| formula | space group | system | lab value | functional | ΔE_f [eV per atom] |
|---|---|---|---|---|---|
| HfTe₃ | P2₁/m | - | - | rev-vdW-DF2 | -0.6 |
| LaLi₃As₂ | P3̄m1 | - | - | r2SCAN+rVV10 | -1.2 |
| 211 MAX phase AlZr₂C | - | - | - | DFT-LDA | -0.7 |
| ScNi6Ge4 | P-6m2 | - | - | r2SCAN meta-GGA | -0.4 |
| Bi₂Sr₃O | Pbam | - | - | r2SCAN meta-GGA | -1.6 |
| Si₃As₄ | I4̄2m | - | - | r2SCAN meta-GGA | -0.1 |
| Sn₁₅Zn₈GeO₄₀ | Cm | - | - | r2SCANh | -1.7 |
| Zr₃₂BN₄₀ | Cm | ISPIN = 1 | - | r2SCAN meta-GGA | -1.8 |
| NbLiCs₂O₄ | Cmc2₁ | - | - | r2SCAN meta-GGA | -2.5 |
| breathing pyrochlore Cr₄InLiS₈ | - | - | - | r2SCAN+U | -1.0 |
| CoNdSi₂ | Cmcm | - | - | r2SCAN meta-GGA | -0.7 |
| GaTe | R3m | - | GaTe (C2/m): formation enthalpy = -78 kJ/mol (298 K, calorimetry) | HSE06+D3 | -0.4 |
| Rh₆Sc₂B | Fm3̄m | - | - | r2SCAN+rVV10 | -0.8 |
| Co2AlO4 | Imma | - | - | r2SCAN meta-GGA | -2.1 |
| zinc-blende MgTe | - | - | MgTe (P63mc): formation enthalpy = -208 kJ/mol (powder, tabulated experimental enthalpy) | r2SCAN meta-GGA | -1.1 |
| Zn₁₆AsO₁₅ | Cm | - | - | B3LYP | -1.5 |